DFT results

r2SCAN run on LaFeIrSi2 (space group No. 119) finished: average volume per atom = 17.0 Å³ per atom
HISS run on Pb3Sn2Se4Te (space group No. 160) finished: theoretical smallest direct gap = 0.585 eV
PBEsol run on Zr4AuIn3 (space group No. 123), (110) face, 4.4 Å film finished: electron work function = 3.99 eV
PBEsol run on BaCaAs2 (space group P-6m2) finished: B0 = 43 GPa
HSE06 run on GeSi4 (space group No. 141) finished: unit-cell parameter a = 3.873 Å, unit-cell edge length c = 27.38 Å, mass density = 2.992 g/cc, average nearest-neighbor distance = 2.364 Å, minimum pair distance r_min (H atoms omitted) = 2.357 Å
PET-OMAD-S (machine-learned potential) run on Pd8Zn3 (space group C2/m) finished: ΔHf = -0.35 eV per atom
LDA run on TiS (titanium monosulfide) (space group No. 194), In-for-Ti substitution (In_Ti), 1 in 18 (remark: doubtful: it includes the strain energy of another functional's geometry) finished: substitution energy E_sub = 4.69 eV
PBEsol+D3(BJ) run on Mg5Zn4Al4 (space group No. 87) (remark: doubtful: it includes the strain energy of another functional's geometry) finished: ΔHf = -0.02 eV per atom
LDA run on CrSbS3 (chromium antimony trisulfide) (space group No. 62) finished: net spin moment = 0.60 μB per atom
PBEsol run on La2Pd4Ge3As (space group No. 99), neutral Pd-site vacancy (V_Pd) (next to 2 As and 2 Ge), 30-atom cell, from the pure elements finished: E_form = 1.21 eV
PBEsol run on Ag2AlGaTe4 (space group No. 82) finished: B0 = 50 GPa
HSE06 run on LuZnSn2, (100)-oriented film, about 8 Å thick, with Y for the outermost Lu finished: electronic DOS in a window of about ±0.2 eV centered on the Fermi energy = 0.430 states/eV per atom
HSE06 run on ScTi2Zn6 (space group No. 191), (10-10) face, 19.1 Å film finished: electronic DOS in a window of about ±0.2 eV centered on the Fermi energy = 0.629 states/eV per atom
HSE06 run on Zr4GaC2P (space group No. 187) finished: electronic DOS in a window of about ±0.4 eV centered on the Fermi energy = 0.297 states/eV per atom
mBEEF run on alpha-Gd2NCl3, neutral Cl-site vacancy (V_Cl) (8-fold site), 24-atom cell finished: maximum local spin moment = 6.895 μB
r²SCAN+D3(BJ)-ATM run on Hf3S2SeTe3 (space group No. 8) finished: ΔHf = -1.36 eV per atom
LDA run on VAl12 (space group No. 204) finished: electronic DOS in a window of about ±0.4 eV centered on the Fermi energy = 0.526 states/eV per atom
r2SCAN run on WTi2C2Si (space group No. 194), Bi-for-Si substitution (Bi_Si), 1 in 8 finished: substitution energy E_sub = 1.54 eV
PBEsol+DMFT run on Fe4CoPt (space group P2/m) finished: max. long-lived d moment (PM state) = 2.352 μB, largest unscreened (instantaneous) d-shell local moment = 2.651 μB
HSE06 run on Ti4SnPN2 (space group P-6m2), Zr substituting for Ti (site 2 of 2), 1 in 16 finished: substitution energy E_sub = 0.09 eV
r2SCAN run on Sr5Al6 (space group P-6m2), neutral Sr vacancy (5-fold site), 33-atom cell finished: electronic DOS in a window of about ±0.4 eV centered on the Fermi energy = 0.626 states/eV per atom
HISS run on Li2ZnSnSe4 (space group Pc) finished: theoretical widest DOS gap near the Fermi level EF = 3.099 eV, theoretical energy of the lowest unoccupied state relative to the highest occupied state = 3.099 eV; vs observed: band gap = 2.0 eV (powder, diffuse reflectance)
MACE-MPA-0 (machine-learned potential) run on Cr3Si (trichromium silicide) (space group No. 223), Cd-for-Cr substitution (Cd_Cr), 1 in 24 finished: substitution energy E_sub = 3.63 eV
PBEsol run on Ba4Zn3CdO4S4 (space group Cm) finished: average volume per atom = 21.6 Å³ per atom